crystal	symmetry	system	experiment	method	remark	electron work function [eV]
hexagonal Ni3Sn(10-10) surface	P63/mmc	9.1 Å slab	-	PBEsol	-	4.51
trigonal Ti3NbAl2C2(11-20) surface	P3m1	7.7 Å slab	-	PBEsol	-	2.95
C40 vanadium disilicide(0001) surface	P6422	12.6 Å slab	VSi2 (P6222): work function 3.2 eV (298 K)	LDA	doubtful	4.37
orthorhombic Cr2SbBr2I	Pmm2	nanosheet, 1 monolayer	-	r2SCAN	doubtful	5.52
SnBiSbS4	-	neutral antimony vacancy defect (Vac_Sb) in a sheet, 28-atom supercell	-	PBE+D3(BJ)	doubtful	5.75
Th2S3-type Ti2O3	Pnma	(100) surface, 15.8 Å film	Ti2O3 (R-3c): work function 3.9 eV (single crystal, (10-12) face, UHV cleaved)	LDA	-	5.17
tetragonal Ti5AlI2	I4/mmm	nanosheet, 1 monolayer	-	PBE+D3(BJ)	-	3.81
hexagonal YGa2(11-20) surface	P6/mmm	10.6 Å slab	-	PBEsol	-	4.36
HfNbAl6	C2/m	(010) surface, 5.8 Å film	-	r2SCAN	-	4.37
cubic elemental iron(001) surface	Fm-3m	18.7 Å slab	Fe (bcc, Im-3m): work function 4.68 eV (single crystal, (001) face)	r2SCAN	doubtful	4.98
cubic PbBi(001) surface	Fm-3m	16.0 Å slab	-	RPBE	-	3.90
Fe2P-type dipalladium silicide(10-10) surface	-	22.6 Å slab	Pd2Si (P-62m): work function 5.1 eV (approximate mid-value of reported values)	PBE	-	4.68
HfPtSi	Pnma	(001) surface, 7.5 Å film	-	r2SCAN+D3(BJ)-ATM	doubtful	4.12
Cd3SSe2	Immm	(001) surface, 5.9 Å film	-	LDA	doubtful	5.31
rhombohedral CoFe(11-20) surface	R-3m	5.1 Å slab	-	PBE	-	4.15
η-MgZn2(10-10) surface	-	13.4 Å slab	-	r2SCAN	-	3.98
trigonal NbSiC2(11-20) surface	P3m1	8.0 Å slab	-	PBE	-	4.18
monoclinic Fe4Co(100) surface	C2/m	3.5 Å slab	-	PBEsol	doubtful	4.73
rhombohedral TiNbC2(10-10) surface	R-3m	4.5 Å slab	-	PBE	-	4.15
Zr3RhCu2	Cmmm	(100) surface, 4.5 Å film	-	PBE	-	3.62
Ti2Sn	P63/mmc	(11-20) surface, 7.0 Å film	-	PBEsol	-	4.34
trigonal MoCrC2(10-10) surface	P-3m1	9.7 Å slab	-	PBEsol	doubtful	4.63
Ti	P6/mmm	(0001) surface, 7.5 Å film	Ti (P63/mmc): work function 4.45 eV ((0001) face)	PBE	-	3.68
monoclinic PdNb2S3Se3	Cm	nanosheet, number of layers: 2	-	PBE	doubtful	5.34